Simulation summary

compound & symmetry & system & functional & remark & result & experiment \\
\hline
potassium chloride (KCl) & - & - & DFT (LDA) & - & average volume per atom 27.8 Å3/atom & volume = 31.08 Å³/atom (298 K, diffraction) \\
cadmium telluride (CdTe) & - & +1.5% uniaxial deformation along [001] & DFT (r2SCAN) & - & average volume per atom 35.4 Å3/atom & unstrained CdTe (F-43m): volume = 34.01 Å³/atom (diffraction) \\
intermetallic Ti2NbAl5 & P4/mmm, #123 & - & DFT (r2SCAN) & - & N(E) within ~0.2 eV of EF 0.442 states/eV per atom; Voigt–Reuss–Hill shear modulus 85.88 GPa; VRH Young's modulus 209.5 GPa; elastic stiffness constant C11 199.5 GPa; elastic stiffness constant C12 110.8 GPa; elastic stiffness constant C13 68.16 GPa & - \\
GaBP2 & P3m1, #156 & - & GW (G₀W₀@PBE) & - & calculated lowest direct bandgap 1.782 eV & - \\
α-Sn & Fd-3m & - & DFT-PBE & - & N(E) within ~0.2 eV of EF 0.086 states/eV per atom & - \\
zinc telluride (ZnTe) & - & - & PBE+D3(BJ) & - & calculated bandgap 1.31 eV & band gap = 2.26 eV (bulk) \\
tantalum titanium silicide (TaTiSi) & P3m1, #156 & - & DFT (r2SCAN) & - & N(E) within ~0.2 eV of EF 0.601 states/eV per atom; average band velocity magnitude at EF 3.879 10⁵ m/s; Drude ħω_p (rms average over x, y and z) 4.159 eV; in-plane Drude plasma frequency 4.991 eV; Drude plasma frequency for light polarized along c 1.441 eV; ρ0λ averaged over transport directions 13.31 10⁻¹⁶ Ω m² & - \\
titanium aluminide (TiAl) & P4/nmm, #129 & 4:4 superlattice & DFT-PBEsol & - & calculated bandgap 0.00 eV & TiAl (P4/mmm): band gap = 0 eV (metallic, no gap) \\
In2AlP3 & Imm2 & - & DFT-PBEsol & - & directionally averaged hole effective mass (harmonic mean) 0.223 m₀; Voigt–Reuss–Hill shear modulus 36.37 GPa; VRH Young's modulus 93.58 GPa; Poisson's ratio (Voigt–Reuss–Hill average) 0.286; empirical Vickers hardness estimate 5.492 GPa & - \\
TaNbB2 & P4/mmm & - & PET-OMAD-S (machine-learned potential) & - & lowest zone-centre optic mode frequency (negative when imaginary) 178.7 cm⁻¹ & - \\
beryllium telluride (BeTe) & F-43m, #216 & - & DFT-PBE & - & directionally averaged hole effective mass (harmonic mean) 0.267 m₀ & - \\
intermetallic NbWMo2 & Cmmm, #65 & - & DFT-PBEsol & - & aggregate shear-wave velocity VS 3.097 km s⁻¹; Debye temperature derived from elastic moduli 409.9 K & - \\
BaAlGa & P-6m2 & - & DFT (r2SCAN) & - & bulk modulus B0 40 GPa & - \\
δ′-Al3Li & Pm-3m, #221 & - & DFT-PBEsol & - & bulk modulus B0 67 GPa & - \\
ZrHfCN & P4/mmm & - & DFT-PBEsol & without LO-TO splitting & highest optical phonon frequency at Γ 549 cm⁻¹ & - \\
alpha-aluminum fluoride & - & - & DFT-PBEsol & - & bulk modulus B0 41 GPa & bulk modulus = 53.06 GPa (powder, 295 K, diamond-anvil X-ray diffraction) \\
silver bifluoride (AgHF2) & R-3m, #166 & - & HSE06@PBE & - & calculated bandgap 3.53 eV & - \\
rock-salt PbSe & Fm-3m & - & DFT-PBE & - & Poisson's ratio (Voigt–Reuss–Hill average) 0.256; polycrystalline P-wave velocity 3.249 km s⁻¹; aggregate shear-wave velocity VS 1.861 km s⁻¹; Debye temperature derived from elastic moduli 198.2 K & Poisson's ratio = 0.29 (rock salt, ultrasonic sound velocity), longitudinal speed of sound = 3200 m/s (300 K, ultrasonic pulse-echo), transverse speed of sound = 1760 m/s (NaCl type), Debye temperature = 138 K (200 K, calorimetric) \\
cubic boron arsenide & F-43m, #216 & +0.75% biaxial strain parallel to (001) & DFT-PBEsol & - & Voigt–Reuss–Hill shear modulus 126.9 GPa; VRH Young's modulus 289.4 GPa; energy difference ΔE with respect to the unstrained lattice 1.435 meV atom⁻¹; average in-plane normal stress (+ tensile, − compressive) 2.279 GPa; Poisson's ratio (Voigt–Reuss–Hill average) 0.140 & unstrained BAs (cubic, F-43m): Young's modulus = 388 GPa (single crystal), Poisson's ratio = 0.22; unstrained BAs (zinc blende, F-43m): shear modulus = 128 GPa (single crystal, from measured elastic constants) \\
AlB2-type zirconium diboride & - & pressure: 10 GPa & DFT-PBEsol & - & average volume per atom 9.7 Å3/atom & ZrB2 (P6/mmm) at ambient pressure: volume = 10.18 Å³/atom (diffraction) \\
CSi2 & P3m1, #156 & - & DFT-PBEsol & - & volumetric mass density 2.983 g/cm3; mean nearest-neighbour distance 1.961 Å; unit-cell edge length a 3.190 Å; cell length c 8.610 Å; avg. NN distance at the C site (4 neighbors) 1.923 Å & - \\
tetragonal strontium carbide & I4/mmm, #139 & +1% uniaxial deformation along [110] & DFT (r2SCAN) & - & average volume per atom 19.3 Å3/atom & unstrained SrC2 (I4/mmm): volume = 19.09 Å³/atom (diffraction) \\
AlB2-type titanium diboride & - & - & DFT-PBE & - & average volume per atom 8.6 Å3/atom & volume = 8.59 Å³/atom (diffraction) \\
AlB2-type niobium diboride & P6/mmm, #191 & - & DFT (r2SCAN) & - & N(E) within ~0.4 eV of EF 0.322 states/eV per atom & - \\